Benchmark for CaH4P2O8 (P-1)

Volume: calculated: PBE0 10.3 Å³/atom; r2SCAN meta-GGA 10 Å³/atom; r²SCAN+rVV10 9.76 Å³/atom | expt.: 10.05 Å³/atom (diffraction)
Formation energy: calculated: r²SCAN+rVV10 -2.12 eV/atom; PBE0 -2.028 eV/atom; r2SCAN meta-GGA -2.08 eV/atom | expt.: -744.4 kcal/mol, or -2.152 eV/atom (formation enthalpy, 298 K); -3121.3 kJ/mol, or -2.1567 eV/atom (formation enthalpy, 298 K); -744 kcal/mol, or -2.15 eV/atom (formation enthalpy); -3104.1 kJ/mol, or -2.1448 eV/atom (formation enthalpy, 298 K)
Density: calculated: r²SCAN+rVV10 2.66 g/cm³; r2SCAN meta-GGA 2.59 g/cm³; PBE0 2.51 g/cm³ | expt.: 2.58 g/cm³ (triclinic)